Calculations on Zn3STe2 (No. 156) with PBE yield a calculated widest gap near the Fermi level of 0.564 eV and a calculated gap between filled and empty levels of 0.564 eV.
With rSCAN, we obtain for the (001) face of rocksalt lead selenide (No. 225) (12.5 Å thick) an ionization energy of 4.67 eV.
With PBEsol, we obtain for theta-alumina (No. 12) a lattice constant a of 11.81 Å, a lattice constant b of 2.919 Å and a lattice constant c of 5.635 Å. In the lab, Al2O3 (C2/m) shows a = 11.86, c = 5.63 Å (powder, X-ray diffraction, on the paper's own axes).
Calculations on a nanosheet of MnPtS4 with WC yield a net moment of 0.50 μB/atom.
Calculations on the (11-20) face of alpha-manganese telluride (No. 194) (6.3 Å thick) with SevenNet-l3i5 (machine-learned potential) (remark: not the ground state) yield a surface energy of 0.52 J/m2.
Calculations on a neutral sulfur antisite on the tungsten site (S_{W}) (site 1 of 2) in a sheet of NbW2S6 (periodic cell with 27 atoms) with r2SCAN yield a height between the outermost atoms of 3.195 Å, a mean outward shift of the defect site's first shell of neighbours of 0.103 Å and a largest shift of a host atom of 0.154 Å.
With r2SCAN, we obtain for TiVO4 (No. 65) (remark: doubtful: it includes the strain energy of another functional's geometry) an energy of formation of -2.95 eV/atom.
With LDA, we obtain for the (100) face of ordered Si0.5Ge0.25Sn0.25 (No. 51) (film thickness: 4.0 Å, termination: H) an ionization energy of 4.80 eV.